DFT results

InGaAsSb (P3m1, No. 156) (at p = 1.5 GPa) was studied in PET-MAD-S 1.6 (machine-learned potential), where its average volume per atom equals 27.9 Å3/atom. Within GGA-PBEsol, the Ni-Ga-Al compound Ni₆GaAl (P4/mmm, No. 123) is found to have an average volume per atom of 10.9 Å3/atom. Within PBE+D3(BJ), B₂NP (P3m1, No. 156) is found to have an average volume per atom of 9.8 Å3/atom. Within PET-OMat-S (machine-learned potential), Cs2PbGeI6 (Fm-3m) (+2% biaxial strain in the (001) plane) is found to have an average volume per atom of 49.2 Å3/atom. When unstrained HfO2 (P21/c) is measured, the volume is 11.53 Å³/atom (diffraction). Within CHGNet 0.3.0 (machine-learned potential), rutile hafnium dioxide (P4₂/mnm, No. 136) (uniaxial [100] strain of -1%) is found to have an average volume per atom of 12.7 Å3/atom. In the lab, InBi (P4/nmm) shows a volume of 29.88 Å³/atom (diffraction). zinc-blende indium monobismuthide was studied in vdW-DF2, where its average volume per atom equals 45.0 Å3/atom. InGaBi2 (P-4m2) was studied in GGA-PBEsol, where its average volume per atom equals 27.4 Å3/atom. Within GGA-PBE, LaBiAl2O6 (P4/nbm) is found to have an average volume per atom of 11.1 Å3/atom. Within GGA-PBEsol, the Pt-Au compound PtAu (R-3m, No. 166) is found to have an average volume per atom of 16.1 Å3/atom. Within PET-MAD-S 1.6 (machine-learned potential), TaNbC2 (P-6) is found to have an average volume per atom of 12.3 Å3/atom. Experimentally, SrO (Fm-3m) has a volume of 14.99 Å³/atom (diffraction). Within GGA-PBE, rock-salt strontia is found to have an average volume per atom of 17.6 Å3/atom. Zr₂CAl MAX phase was studied in GGA-PBE, where its average volume per atom equals 17.4 Å3/atom. TiTa (Cmmm) was studied in PET-OMAD-S (machine-learned potential), where its average volume per atom equals 17.0 Å3/atom. As measured, ZnGeN2 (Pna21) has a volume of 11.40 Å³/atom (diffraction). orthorhombic zinc germanium dinitride was studied in GGA-PBE, where its average volume per atom equals 11.7 Å3/atom. Within GGA-PBE, KNaH₂S₂ (Pm, No. 6) (biaxial ε_∥ = -1.5%, (001) plane) is found to have an average volume per atom of 21.2 Å3/atom. HfSi₂O₆ (C222, No. 21) (at p = 2 GPa) was studied in r²SCAN+SOC, where its average volume per atom equals 16.5 Å3/atom. Within LDA, InBP₂ (R3m, No. 160) (biaxial ε_∥ = -1%, (0001) plane) is found to have an average volume per atom of 17.3 Å3/atom. the platinum nickel aluminum arsenide PtNiAlAs (Pmn2₁, No. 31) was studied in GGA-PBE, where its average volume per atom equals 15.2 Å3/atom. Within PET-OMat-S (machine-learned potential), the Rh-Co compound RhCo₁₁ (Pmm2, No. 25) is found to have an average volume per atom of 11.1 Å3/atom. the hafnium zirconium selenide HfZr₃Se₈ (C2/m, No. 12) (uniaxial [100] strain of +2.4%) was studied in PET-OMat-S (machine-learned potential), where its average volume per atom equals 26.8 Å3/atom. When BAs (F-43m) is measured, the volume is 13.63 Å³/atom (diffraction). Within rev-vdW-DF2, BAs (boron monoarsenide) (P-6m2, No. 187) is found to have an average volume per atom of 18.3 Å3/atom. Within GGA-PBE, CsP2BiSe6 (P21) is found to have an average volume per atom of 32.1 Å3/atom. the magnesium cadmium zinc oxide MgCdZn₂O₄ (Pm, No. 6) was studied in GGA-PBE, where its average volume per atom equals 13.4 Å3/atom. Mo₂SSeTe₂ (P3m1, No. 156) was studied in r²SCAN+rVV10, where its average volume per atom equals 22.3 Å3/atom.